Computed values

Mg3Ba3AsP2H3 in R3, #146 by LAK -> average volume per atom 22 Å³/atom
CoMo2B2 in Immm, #71, (001) in-plane biaxial strain of -0.5% by HISS -> average volume per atom 10 Å³/atom
AgYTe2 in P-421m, #113 by PET-MAD-S 1.6 (machine-learned potential) -> average volume per atom 30 Å³/atom
Mg3Pt2Au in P4/mmm, +0.75% biaxial strain in the (110) plane by r²SCAN -> average volume per atom 16 Å³/atom
CdCa2SO6 in R-3, #148 by PET-OMat-S (machine-learned potential) -> average volume per atom 12 Å³/atom
Hg3CdSSeTe2 in Cm, #8 by PET-OMAD-S (machine-learned potential) -> average volume per atom 31 Å³/atom
Ti4Sc3HfP4 in I4mm, #107 by PBEsol -> average volume per atom 16 Å³/atom
CsKTe in R-3m by r²SCAN -> average volume per atom 53 Å³/atom
GaZr4N2S in P-6m2, #187 by vdW-DF3-opt1 -> average volume per atom 15 Å³/atom
Sn2Si3C3 in Pm, #6 by r²SCAN+SOC -> average volume per atom 15 Å³/atom
SbTeBr in P21/m, #11 by MACE-MPA-0+D3(BJ) (machine-learned potential) -> average volume per atom 34 Å³/atom
SiP in P-3m1, #164 by optB86b-vdW -> average volume per atom 21 Å³/atom; vs lab value: SiP (Cmc21): volume 20.64 Å³/atom (293 K, diffraction)
Mg3HgS3Se in R3m, #160 by PBEsol -> average volume per atom 24 Å³/atom
rhombohedral TiBaO3 in R3m, #160, (10-10) in-plane biaxial strain of +3% by r²SCAN -> average volume per atom 14 Å³/atom; vs lab value: unstrained TiBaO3 (R3m): volume 12.83 Å³/atom (diffraction)
SnGe3S2Se2 in R3m, #160, under 6 GPa by PBEsol -> average volume per atom 20 Å³/atom
GaAl3Y4O12 in P-1, #2 by OFR2 -> average volume per atom 10 Å³/atom